Q: What does DFT (r2SCAN) give for hexagonal Mg3Pd (space group #194)?
A: The density is 3.84 g/cm³, the energy above competing phases is 26 meV/atom, the cohesive energy is 2.70 eV/atom and the states at Fermi level is 0.46 per eV per atom.

Task: estimate the DFT (r2SCAN) result for triclinic Y24Al7RuO48 (space group #1).
Answer: net moment 0.04 μB per atom

Task: estimate the HSE06 with spin-orbit coupling result for monoclinic Ba3In2P4 (space group #15).
Answer: excess of the least direct gap over the band gap by HSE06 with spin-orbit coupling 0.00 eV and narrowing of HSE06's band gap by spin-orbit coupling 0.01 eV

Task: estimate the r2SCAN with the RPA's correction result for the neutral Pt vacancy in cubic Pt3Cd (space group #221).
Answer: energy of a vacancy of Pt with the RPA's correction 1.30 eV

Q: What does r2SCAN+rVV10 give for trigonal Tb3MgIn2 (space group #164)?
A: The bulk modulus is 60 GPa.

Q: What does DFT (r2SCAN) give for hexagonal NaRh2Sn (space group #194) (no spin)?
A: The density is 8.04 g/cm³, the cohesive energy is 3.90 eV/atom and the states at Fermi level is 0.559 per eV per atom.

Task: estimate the DFT (r2SCAN) result for L12 Mn3Ge.
Answer: density 7.11 g/cm³, energy above competing phases 23 meV/atom and states at Fermi level 0.55 per eV per atom

Q: What does r2SCAN+rVV10 give for triclinic NiGa11Se30 (space group #1)?
A: The density is 5.07 g/cm³, the energy above competing phases is 54 meV/atom and the cohesive energy is 3.27 eV/atom.

Q: What does DFT (r2SCAN) give for Mg3Al4Mo(HPO4)4(PO4)4·8H2O (space group P1)?
A: The density is 2.58 g/cm³, the energy above competing phases is 43 meV/atom and the cohesive energy is 4.84 eV/atom.

Q: What does r2SCAN+U+rVV10 give for a (221) slab of triclinic MgV5O10 (space group #1) (remark: may be polar)?
A: The surface energy is 1.08 J/m².

Q: What does DFT (r2SCAN) give for orthorhombic SrPbSiO4 (space group #19)?
A: The energy of formation is -2.70 eV per atom.

Q: What does r2SCAN+rVV10 give for monoclinic Cd3Se2S (space group #9)?
A: The volume is 27.2 Å³ per atom.

Q: What does G0W0 with spin-orbit coupling give for tetragonal Ga2SnTe (space group #122)?
A: The theoretical band gap is 0.48 eV.

Task: estimate the r2SCAN+rVV10 result for AgSbP2Te6 (space group R-3).
Answer: energy of formation 0.03 eV per atom

Task: estimate the hybrid DFT (HSE06) result for Ag2CdSiO4 (space group Pc).
Answer: theoretical band gap 1.73 eV

Q: What does DFT (r2SCAN) give for tetragonal PrIr2Zn9 (space group #141) (remark: 4f moments left out)?
A: The net moment is 0.00 μB per atom.

Task: estimate the hybrid DFT (HSE06) result for orthorhombic Mg2HgTe3 (space group #44).
Answer: theoretical least direct gap 2.04 eV and theoretical band gap with spin-orbit coupling 1.78 eV

Q: What does DFT (r2SCAN) give for hexagonal TbAuCd (space group #189)?
A: The bulk modulus is 89 GPa.

Q: What does DFT (r2SCAN) give for orthorhombic BaY2ZnO5 (space group #62)?
A: The energy of formation is -3.16 eV per atom.

Q: What does the study of a defect in HSE06 (with r2SCAN's lattice and size correction) give for the Sc interstitial in pseudobrookite-type Al2TiO5?
A: The defect's deepest level by HSE06, from the nearer band edge is 1.37 eV.

Q: What does hybrid DFT (HSE06) give for AgCuZnSnTe4 (space group I-4)?
A: The theoretical least direct gap is 0.75 eV, the theoretical band gap with spin-orbit coupling is 0.50 eV and the energy above competing phases is 7 meV/atom.

Task: estimate the RPBE result for a (12-31) slab of hexagonal Sc2Co12P7 (space group #174).
Answer: adsorption energy of O by RPBE -0.96 eV

Task: estimate the hybrid DFT (HSE06) result for orthorhombic Ho3GaO6 (space group #36) (remark: 4f levels left out).
Answer: theoretical band gap 5.35 eV

Q: What does DFT (r2SCAN) give for NaTa3N5 (space group Cmcm)?
A: The volume is 11.8 Å³ per atom.
When it is measured, the volume is 11.69 Å³/atom (diffraction).

Q: What does DFT (r2SCAN) give for a (001) slab of tetragonal Ta5Mo (space group #123)?
A: The surface energy is 2.75 J/m².

Task: estimate the DFT (r2SCAN) result for Bi16Ti15WO56 (space group P-1).
Answer: density 7.55 g/cm³, energy above competing phases 59 meV/atom and cohesive energy 5.46 eV/atom

Q: What does DFT-PBEsol give for the (100) surface of Ti4As3 (space group I-43d)?
A: The surface energy is 1.51 J/m².

Task: estimate the r2SCAN+rVV10 result for the (102) surface of Cd3BeTe4 (space group I-42m).
Answer: ionization potential 5.54 eV

Task: estimate the DFT (r2SCAN) result for a (001) slab of orthorhombic Mg2Si (space group #62).
Answer: work function 3.66 eV

Task: estimate the DFT (r2SCAN) result for Nb5B6 (space group Cmmm) (rich: B).
Answer: surface energy of the lowest termination of the easiest face at the B-rich limit 2.90 J/m² and work function of the lowest termination of the easiest face at the B-rich limit 5.37 eV

Task: estimate the DFT (LDA) result for rhombohedral TiVC2 (space group #166).
Answer: net moment 0.00 μB per atom

Q: What does DFT (r2SCAN) give for Zr4NiZn (space group I422)?
A: The adsorption energy of H by r2SCAN is -0.96 eV, the adsorption energy of O by r2SCAN is -3.26 eV and the adsorption energy of H less that of O by r2SCAN is 2.29 eV.